Calculated properties

Calculations on MgLi₂SiSe₄ (I4̄2m) with PBEsol yield a median energy of the optical transitions of 5.993 eV.

In experiments on GeS0.25Se0.75 (alloy, Pnma), the band gap is 1.27 eV (nanostructure, diffuse reflectance). With GW (G0W0 from PBE), we obtain for Ge4SSe3 (Pm) a computed band gap of 1.29 eV.

Calculations on Na₃VSSe₃ (R3m) (lattice fixed to that of Ag₃VSSe₃) with HSE12s yield a computed smallest direct gap of 2.909 eV.

Calculations on Tl₃WO₃F₃ (R3) (external pressure of 2 GPa) with PBEsol yield a mean electron effective mass of 0.67 electron masses.

With r²SCAN+rVV10, we obtain for C₁₆H₁₂Te₂ (P2₁/c) a computed smallest direct gap of 1.302 eV.

Calculations on InSCl (R3m) with r²SCAN+D3(BJ) yield a bulk modulus of 26 GPa.

With r2SCAN, we obtain for Ir₂Rh₃Ag (P3m1) (-0.75% strain applied along the [0001] axis) a lattice constant a of 2.738 Å, a lattice constant c of 13.38 Å, a density of 15.31 g/cm³, a mean distance to the nearest neighbour of 2.669 Å, a shortest distance from Rh to its first shell of neighbours of 2.649 Å and a longest distance from Rh to its first shell of neighbours of 2.857 Å.

Calculations on chalcopyrite AgGaSe2 (I-42d) (+1.5% shear strain between [110] and [001]) with PET-OMAD-S (machine-learned potential) yield an energy relative to the unstrained cell of 0.384 meV/atom and a shear stress of 0.317 GPa.

Calculations on Sn₂P₃O₁₀ (Cm) (lattice fixed to that of Pb₂P₃O₁₀) with BEEF-vdW yield a computed band gap of 0.00 eV.

Calculations on TlInB2O6 (R-3) (-1% biaxial strain in the (11-20) plane) with r2SCAN yield a hole mass (harmonic mean over directions) of 1.405 m_e, an energy relative to the unstrained cell of 1.853 meV/atom and a mean in-plane stress, positive in tension of -2.405 GPa.

With PET-OMat-S (machine-learned potential), we obtain for NdNiAl₂ (Cmcm) (uniaxial strain ∥ [001]: +2%, transverse dimensions constant) an energy relative to the unstrained cell of 3.093 meV/atom and a uniaxial stress, positive in tension of 2.569 GPa.

Calculations on FeCo₃Pd₃ (Cm) with PET-OMat-S (machine-learned potential) yield a bulk modulus of 145 GPa.